[vdW-DF3-opt2] cubic Cr (space group Pm-3n, No. 223): calculated band gap = 0.00 eV; vs measured: Cr (Im-3m): band gap = 0 eV (a metal, no gap)
[PBEsol0+SOC] triclinic MgHgSn₂As₃P (space group P1, No. 1), under biaxial strain of +2.25% in the (001) plane, other dimensions fixed: calculated band gap = 1.01 eV
[PET-OMAD-S (machine-learned potential)] tetragonal MgTaGe (magnesium tantalum germanide) (space group P4/nmm, No. 129): bulk modulus = 99 GPa
[PET-OMat-S (machine-learned potential)] triclinic InBiSbTe (space group P-1, No. 2): shear modulus (Hill average) = 12.59 GPa, Young's modulus (Hill average) = 31.50 GPa, highest zone-centre vibration of the computed cell = 142.8 cm⁻¹, energy of mixing from InSb2Te and InBi2Te in the P-1 structure = -7.183 meV/atom, Poisson's ratio (Hill average) = 0.251, longitudinal speed of sound in a polycrystal = 2.306 km/s
[r²SCAN] hexagonal Sc₂TiB₆ (scandium titanium boride) (space group P6/mmm, No. 191): density of states within about 0.2 eV of the Fermi level = 0.258 states/eV per atom, shear modulus (Hill average) = 223.2 GPa, Young's modulus (Hill average) = 497.0 GPa, elastic constant C11 = 563.1 GPa, elastic constant C12 = 47.47 GPa, elastic constant C13 = 77.62 GPa
[r²SCAN] CaIrFeGe2 (space group F222): magnetic moment = 0.56 μB per atom
[HSE06] orthorhombic InGaAlP₃ (indium gallium aluminum phosphide) (space group Imm2, No. 44): calculated smallest direct gap = 2.319 eV
[PBEsol] Cd5Se4Te (space group I4/m): calculated band gap = 0.00 eV; vs measured: CdSe0.8Te0.2 (alloy, P63mc): band gap = 1.56 eV (film, optical absorption)
[MACE-MPA-0 (machine-learned potential)] tetragonal LiBaTlSb₂ (lithium barium thallium antimonide) (space group I-4m2, No. 119) (remark: without LO-TO splitting): highest zone-center phonon = 199 cm⁻¹
[SOGGA] tetragonal Zr-Ag-Cd compound Zr₂AgCd (space group P4/mmm, No. 123): lowest optical phonon at the zone centre (negative if imaginary) = 95.65 cm⁻¹
[PBEsol+DMFT] tetragonal FeCo₂Ge (iron cobalt germanide) (space group P4/mmm, No. 123): largest lasting moment of a d shell in the paramagnet = 2.455 μB, largest instantaneous moment of a d shell = 2.678 μB
[r²SCAN] wurtzite CdSe (space group P6₃mc, No. 186), P = 2 GPa: change in volume = -3.479 %
[HSE06] MnIrCoGe (space group F-43m), at 9 GPa (remark: without LO-TO splitting): highest zone-center phonon = 281 cm⁻¹
[SevenNet-0 (machine-learned potential)] orthorhombic Sr₂MnO₃ (strontium manganese oxide) (space group Immm, No. 71), +1% axial strain in the [010] direction (remark: without LO-TO splitting): highest zone-center phonon = 414 cm⁻¹
[PBEsol] Zr4Si2CN (space group P-3m1), -0.75% biaxial strain in the (0001) plane: volume = 15.3 Å³ per atom
[r²SCAN] Sc2HfN2 (space group Immm): phonon-limited resistivity at 300 K = 28.9 μΩ cm
[AK13] orthorhombic MgZnSnO₄ (magnesium zinc tin oxide) (space group Imma, No. 74): calculated smallest direct gap = 3.444 eV
[MACE-MPA-0 (machine-learned potential)] monoclinic CsRbTlInO₄ (space group P2/m, No. 10): bulk modulus = 74 GPa
[LC-ωPBE] orthorhombic FeF₄ (iron fluoride) (space group Cmmm, No. 65), +0.75% axial strain in the [100] direction (remark: not the ground state): calculated band gap = 8.23 eV
[PBEsol] monoclinic SiGe₅P₈ (space group Cc, No. 9): formation energy = 0.12 eV per atom
[PET-MAD-S 1.6 (machine-learned potential)] monoclinic In₄NP₂As (space group Pm, No. 6): bulk modulus = 73 GPa
[r²SCAN] tetragonal CuMn₂InS₄ (copper manganese indium sulfide) (space group I-42m, No. 121) (remark: without LO-TO splitting): highest zone-center phonon = 322 cm⁻¹
[r²SCAN+D4] BSiPN4 (space group R3), +4.5% biaxial strain in the (10-10) plane: static dielectric constant = 6.6
[PBEsol] tetragonal CaGeC (space group P4/nmm, No. 129): resistivity times mean free path, ρλ (in the basal plane) = 25.90 10⁻¹⁶ Ω m², resistivity times mean free path, ρλ (along c) = 28.39 10⁻¹⁶ Ω m², Poisson's ratio (Hill average) = 0.220, longitudinal speed of sound in a polycrystal = 5.475 km/s, transverse speed of sound in a polycrystal = 3.280 km/s, elastic Debye temperature = 418.4 K
[r²SCAN] YHfCu2 (space group P4/mmm): resistivity times mean free path, ρλ (in the basal plane) = 10.33 10⁻¹⁶ Ω m², resistivity times mean free path, ρλ (along c) = 24.39 10⁻¹⁶ Ω m²
[HSE06] tetragonal Ag₂GaBO₄ (space group I-4, No. 82), +1.5% (001) biaxial strain: strain normal to the (001) plane = -2.379 %
[PBEsol] tetragonal LaAgOSe (space group P4/nmm, No. 129): hole mass (harmonic mean over directions) = 0.429 m_e, shear modulus (Hill average) = 38.39 GPa, Young's modulus (Hill average) = 98.86 GPa, elastic constant C11 = 152.6 GPa, elastic constant C12 = 57.49 GPa
[PBEsol] PdNi3Si4 (space group Amm2), +2% biaxial strain in the (100) plane, other dimensions held: electron-phonon coupling constant λ = 0.284, electrons' mean free path at 300 K = 10.84 nm
[r²SCAN+SOC] LaNbO4 (space group I41/a), +1.6% biaxial strain in the (001) plane: volume = 14.4 Å³ per atom; vs measured: unstrained LaNbO4 (C2/c): volume = 13.95 Å³/atom (diffraction)
[PBEsol] Ga2AlSb3 (space group F222): density of states within about 0.4 eV of the Fermi level = 0.397 states/eV per atom
[r²SCAN] trigonal KPtO₆I (space group P312, No. 149): lattice constant a = 5.184 Å, lattice constant c = 6.018 Å, density = 5.419 g/cm³, mean distance to the nearest neighbour = 2.013 Å, shortest distance from I to its first shell of neighbours = 1.912 Å, longest distance from I to its first shell of neighbours = 1.912 Å
[PET-OMat-S (machine-learned potential)] CoAuBi3 (space group P21/m), -1% biaxial strain in the (001) plane: energy relative to the unstrained cell = 1.188 meV/atom, mean in-plane stress, positive in tension = -0.756 GPa